Calculations on ErLiTe2 (I41/amd) with HSE06 hybrid DFT (remark: 4f levels left out) yield a theoretical band-gap energy of 1.53 eV. Calculations on K2NiF4-type SnBa2O4 with HSE06 hybrid DFT yield a theoretical band-gap energy of 4.38 eV. With HSE06 hybrid DFT, we obtain for rhombohedral AlBiO3 a theoretical band-gap energy of 4.11 eV. With r2SCAN meta-GGA, we obtain for Ni20Ti3Si6 (Fm-3m) a theoretical band-gap energy of 0.00 eV. With r2SCAN0, we obtain for LaLiCs2F6 (Fm-3m) a theoretical band-gap energy of 10.52 eV. With GW (G0W0@r2SCAN), we obtain for CdGeP2 (Pna21) (start: r²SCAN) a theoretical band-gap energy of 1.86 eV. In experiments on CdGeP2 (chalcopyrite, I-42d), the band gap is 1.8 eV (298 K). Calculations on PdDy2BaO5 (P4/mbm) with HSE06 hybrid DFT (remark: 4f levels left out) yield a theoretical band-gap energy of 4.01 eV. With HSEsol, we obtain for CdTl2SiTe4 (I-42m) a theoretical band-gap energy of 0.93 eV. Calculations on Ba5Pb11F32 (I4/mmm) with PBE0 yield a theoretical band-gap energy of 6.47 eV. Calculations on PbSb2Te4 (R-3m) with HSE06 hybrid DFT yield a theoretical band-gap energy of 0.81 eV. With HSE06 hybrid DFT, we obtain for Gd2S3-type Y2O3 a theoretical band-gap energy of 4.28 eV. In the lab, Y2O3 (Ia-3) shows a band gap of 5.6 eV (approximate). Calculations on AlCdSc2 (Fm-3m) with r2SCAN meta-GGA yield a theoretical band-gap energy of 0.00 eV. Calculations on BiAgRb2I6 (P-3) with HSE06 hybrid DFT yield a theoretical band-gap energy of 3.03 eV. With r2SCAN meta-GGA, we obtain for IrTi3N (Pm-3m) a theoretical band-gap energy of 0.00 eV. With DD-r2SCANH with spin-orbit coupling, we obtain for Hf2TeO6 (P21/c) a theoretical band-gap energy of 4.97 eV. Calculations on beta-NiO2H (C2/m) with r2SCAN+U yield a theoretical band-gap energy of 0.59 eV. As measured, NiO2H (phase not stated) has an optical gap of 1.75 eV (approximate, n-type, charged electrode material, optical absorption). Calculations on NbI3 (P63/mcm) with HSE06 hybrid DFT yield a theoretical band-gap energy of 1.21 eV. With HSE06 hybrid DFT, we obtain for HfAsO4Cl (P4/n) a theoretical band-gap energy of 6.16 eV. Calculations on HfCs2F6 (Fm-3m) with DD-r2SCANH with spin-orbit coupling yield a theoretical band-gap energy of 13.13 eV. With DFT (PBE), we obtain for Sr3SiO (Pnma) a theoretical band-gap energy of 0.44 eV. Experiment gives it a band gap of 0.84 eV (powder, diffuse reflectance). With r2SCAN meta-GGA, we obtain for Tl2TeI6 (P21/c) a theoretical band-gap energy of 1.82 eV. Experimentally, Tl2TeI6 (P21/c) has an optical gap of 1.47 eV (optical). With r2SCAN+rVV10, we obtain for CrK2Te2 (C2/m) a theoretical band-gap energy of 0.00 eV. With r2SCAN+rVV10, we obtain for LaThTe2Cl3 (P4/nmm) a theoretical band-gap energy of 0.45 eV. With HSE06 hybrid DFT, we obtain for ScLi3Br6 (C2/m) a theoretical band-gap energy of 4.41 eV. Calculations on Hg2PtF6 (I4/mmm) with HSE06 hybrid DFT yield a theoretical band-gap energy of 2.78 eV. With HSEsol, we obtain for Mg2GeSiAs4 (I-4) a theoretical band-gap energy of 1.79 eV. With HSE06 hybrid DFT, we obtain for MgNaSb (P63mc) a theoretical band-gap energy of 1.34 eV. With DFT (PBEsol), we obtain for ZrH3 (Pm-3n) a theoretical band-gap energy of 0.00 eV. With HSE06 hybrid DFT, we obtain for AgBeAlTe3 (Cc) a theoretical band-gap energy of 2.02 eV. Calculations on Rb2SF6 (R3m) with r2SCAN meta-GGA yield a theoretical band-gap energy of 4.21 eV. With r2SCAN meta-GGA, we obtain for Co3P (Cmcm) a theoretical band-gap energy of 0.00 eV. Calculations on CrSCl (P3m1) with r2SCAN+rVV10 yield a theoretical band-gap energy of 1.86 eV.